r²SCAN predicts that a Ti_Hf center in Hf2N2S (space group P-3m1) (1 of 12 replaced) has a lattice constant a of 3.556 Å, a lattice constant c of 6.387 Å, a mean distance from the doped site to its 4 nearest neighbours of 1.998 Å and a change in volume per atom of -0.956 %. SevenNet-l3i5 (machine-learned potential) predicts that rutile titanium dioxide (100) (space group P42/mnm) (4.6 Å thin film) has a surface energy of 0.6 J/m2. Experiment gives TiO2 (rutile, P42/mnm) a mean surface energy of 2.2 J/m² (anhydrous surface). r²SCAN predicts that a neutral O interstitial in SnSiO4 (space group Cmmm) (24-atom cell, from the pure elements) has a formation energy of 2.0 eV. MACE-MPA-0 (machine-learned potential) predicts that ordered ZnTe0.5S0.5 (space group P-4m2) has an energy of mixing from ZnTe and ZnS in the F-43m structure of 66.35 meV/atom. PBE gives ZrTi2N3 (space group Immm) a lowest optical phonon at the zone centre (negative if imaginary) of 179.7 cm⁻¹. PBE predicts that ordered Cd0.25Mg0.25Hg0.5S0.25Te0.75 (space group Pm) has a bulk modulus of 37 GPa. r²SCAN predicts that a neutral Ge_Sn center in ordered Sn0.5Ge0.25Si0.25O2 (space group C2/m) (simulation box of 36 atoms) has a mean outward shift of the defect site's first shell of neighbours of -0.114 Å and a largest shift of a host atom of 0.131 Å. PBE predicts that ordered Hf0.5Ti0.5N (space group P-6m2) (remark: doubtful: it includes the strain energy of another functional's geometry) has a formation energy of -1.8 eV/atom. HSE06 predicts that a neutral S-on-Mo antisite in a sheet of MoS2 (36-atom cell) has an ionization energy of 5.9 eV. HSE06@PBE gives the (11-20) surface of beta-NaS (space group P63/mmc) (6.8 Å film) an ionization energy of 4.8 eV. PBEsol predicts that a S_N center in LaNiBN (space group P4/nmm) (25% S doping) has a lattice constant a of 3.812 Å, a mean distance from the doped site to its nearest neighbour of 1.922 Å and a change in volume per atom of 6.238 %. r²SCAN predicts that a Hf_Ti center (3-fold site) in titanium aluminum carbide 312 (space group P63/mmc) (1 of 24 replaced) has a lattice constant a of 3.079 Å, a lattice constant c of 18.68 Å, a mean distance from the doped site to its 3 nearest neighbours of 2.172 Å and a change in volume per atom of 0.884 %. PBE gives a Bi_Se center in RbAu3Se2 (space group P-3m1) (1 of 12 replaced) a lattice constant a of 6.150 Å, a lattice constant c of 5.863 Å, a mean distance from the doped site to its 3 nearest neighbours of 2.737 Å and a change in volume per atom of -0.326 %. r²SCAN gives Ti2CN (110) (space group P4/mmm) (8.5 Å thin film) a density of states within about 0.2 eV of the Fermi level of 0.246 states/eV per atom. r²SCAN predicts that LiAlO2 (space group P41212) has a calculated widest gap near the Fermi level of 5.499 eV and a calculated gap between filled and empty levels of 5.499 eV. r2SCAN+D4 gives a nanosheet of BiSbTe3 (space group R-3m) (2 layers thick) an electron affinity of 4.4 eV. PBEsol predicts that Al2GaBNP3 (space group Amm2) has a volume of 16 Å³/atom. PBE+D3 gives a neutral H_i center in ordered Mg0.5Zn0.5O (space group P-4m2) (simulation box of 32 atoms) a calculated widest gap near the Fermi level of 1.980 eV and a calculated gap between filled and empty levels of 0.000 eV. In experiments on Mg0.5Zn0.5O (alloy, P63mc), the band gap is 4.5 eV (film). r²SCAN gives ScAl2InO6 (space group Cm) a formation energy of -3.0 eV/atom. PBEsol predicts that a Pb_Sb center in half-Heusler NiMnSb (1 of 8 replaced) has a lattice constant a of 5.827 Å, a mean distance from the doped site to its 4 nearest neighbours of 2.585 Å and a change in volume per atom of 0.348 %. SevenNet-l3i5 (machine-learned potential) predicts that a Pb_Al center (site 1 of 2) in aluminum fluoride (space group Cmcm) (1 of 6 replaced) has a substitution energy of 7.0 eV. LDA gives magnesium metagermanate (space group C2/m) a mean electron effective mass of 0.30 m_e. LDA gives a slab model of the (100) surface of TaTiSi2 (approximately 10 Å thick, indexed in the ordered unit cell, with Nb on the outermost Ti sites) a density of states within about 0.2 eV of the Fermi level of 0.661 states/eV per atom. LDA gives a neutral V_Ge center in TiGeO4 (space group Cmmm) (simulation box of 24 atoms) a calculated widest gap near the Fermi level of 1.351 eV and a calculated gap between filled and empty levels of 0.102 eV.